We ran HSE06@PBE on C1 Ge2 O6 (space group C2, #5) (applied [010]–[100] shear of +4.5%) and found that its theoretical smallest direct gap is 5.792 eV.
We ran HSE06@PBE on As1 O10 P1 Sb2 (space group C2, #5) (under uniaxial strain of +1.5% in the [001] direction, other dimensions fixed) and found that its theoretical smallest direct gap is 3.646 eV.
When rutile TiO2 (space group P4_2/mnm, #136) is calculated with HSEsol, the theoretical smallest direct gap is 3.215 eV. In the lab, it shows a smallest direct gap of 3.2 eV (rutile).
We ran GW (G0W0@PBE) on Cd3 Se1 Te2 (space group P3m1, #156) and found that its theoretical smallest direct gap is 0.793 eV.
When the magnesium zinc oxide MgZn3O4 (space group Cm, #8) ((001) in-plane biaxial strain of +4.5%) is calculated with PBEsol, the theoretical smallest direct gap is 0.920 eV. Experimentally, MgZn3O4 (alloy, P63mc) has a band gap of 3.83 eV (film, optical absorption).
When the strontium tin nitride SrSnN2 (space group P4/nmm, #129) (at a pressure of 20 GPa) is calculated with HSE06@PBE, the theoretical smallest direct gap is 2.247 eV.
When a sheet of Sb2SeTe2 is calculated with PBEsol+SOC, the theoretical smallest direct gap is 0.659 eV.
When Sr2BiNbO6 (space group I4/m) (at 2.5 GPa) is calculated with HSE06@PBE, the theoretical smallest direct gap is 3.402 eV.
We ran HSE06@PBE on O4 Si1 Sn1 (space group P2_1, #4) (ε_[100] = +2.4%, uniaxial) and found that its theoretical smallest direct gap is 4.448 eV.
When pyrite-type CdS2 (ε_[111] = +3%, uniaxial) is calculated with PBEsol, the theoretical smallest direct gap is 1.330 eV.
We ran r2SCAN on ZnAl6SiN8 (space group Pm) (+0.75% biaxial strain in the (010) plane) and found that its theoretical smallest direct gap is 4.211 eV.
We ran HSE06 on a 2D slab of tin oxide SnO2 (uniaxially strained in-plane by +2%, normal to a shortest lattice vector, remaining dimensions unchanged) and found that its theoretical smallest direct gap is 4.842 eV.
When zinc-blende ZnS (space group F-43m, #216) (at a pressure of 6 GPa) is calculated with GW (G0W0@PBEsol), the theoretical smallest direct gap is 3.437 eV. Measurements on ZnS (β, F-43m) at ambient pressure find a band gap of 3.6 eV (0 K).
We ran HSE06 on cubic Na3SbSe4 ((001) in-plane biaxial strain of +1.2%) and found that its theoretical smallest direct gap is 1.879 eV.
When Bi1 Cs1 Se1 Te1 (space group Pmm2, #25) is calculated with r2SCAN, the theoretical smallest direct gap is 0.742 eV.
When the indium gallium aluminum oxide In2GaAlO6 (space group P-6m2, #187) (under uniaxial strain of +3% in the [0001] direction, other dimensions fixed) is calculated with HSE06@PBE, the theoretical smallest direct gap is 3.212 eV.
We ran HSEsol on Ge3 Si1 (space group R3m, #160) and found that its theoretical smallest direct gap is 1.012 eV.
We ran HSE06@PBE on N4 Si2 Zr1 (space group R3m, #160) ((0001) in-plane biaxial strain of +1.2%) and found that its theoretical smallest direct gap is 3.340 eV.
When the cadmium zinc sulfide CdZnS2 (space group P-6m2, #187) (initial space group Amm2) is calculated with HSE06@PBE, the theoretical smallest direct gap is 1.851 eV.
We ran PBE0 on the aluminum niobium oxide AlNbO4 (space group Pbcn, #60) ((001) in-plane biaxial strain of -1.2%) and found that its theoretical smallest direct gap is 5.111 eV.
We ran PBE0@PBE on zinc-blende ZnO (at a pressure of 3 GPa) and found that its theoretical smallest direct gap is 3.089 eV. In the lab, ZnO (zinc blende, F-43m) at ambient pressure shows a band gap of 3.27 eV.
We ran MS2 on a 2D slab of yttrium selenide Y2Se3 (using the Bi2Se3 cell parameters) and found that its theoretical smallest direct gap is 2.808 eV.
When the potassium sodium copper oxide KNa2CuO2 (space group I4mm, #107) is calculated with r2SCAN, the theoretical smallest direct gap is 2.348 eV.
We ran HSE06@PBE on GeSiO4 (space group Cmmm) (+1% biaxial strain in the (001) plane) and found that its theoretical smallest direct gap is 4.912 eV.